{"formula": "WS₂ (tungsten disulfide)", "sg": "P6₃/mmc", "xc": "PBE+D3(BJ)", "harmonic mean of the directional hole effective masses [m₀]": 0.634, "experimental value": "WS2 (single layer, P63/mmc): hole mass = 0.4 m_e (monolayer, film, 110 K, ARPES)"}
{"formula": "CsRbCl2", "sg": "P4/mmm", "xc": "DFT (PBEsol)", "remark": "doubtful", "harmonic mean of the directional hole effective masses [m₀]": 1.516}
{"formula": "ScIn₂Al₂GaN₆", "sg": "Cm", "xc": "rev-vdW-DF2", "harmonic mean of the directional hole effective masses [m₀]": 0.914}
{"formula": "Sb₂Se₃ (antimony selenide)", "sg": "Pnma", "xc": "DFT-LDA", "harmonic mean of the directional hole effective masses [m₀]": 0.417}
{"formula": "cubic aluminum nitride", "sg": "F4̄3m", "xc": "DFT (PBE)", "remark": "doubtful", "harmonic mean of the directional hole effective masses [m₀]": 0.652}
{"formula": "Y2VPO8", "sg": "I-4m2", "xc": "r2SCAN meta-GGA", "harmonic mean of the directional hole effective masses [m₀]": 4.457}
{"formula": "ordered Sn₀.₂₅Si₀.₇₅O₂", "sg": "C2/m", "xc": "DFT (PBEsol)", "harmonic mean of the directional hole effective masses [m₀]": 1.309}
{"formula": "SnGeSi2O8", "sg": "Pm", "xc": "DFT (PBEsol)", "harmonic mean of the directional hole effective masses [m₀]": 1.367}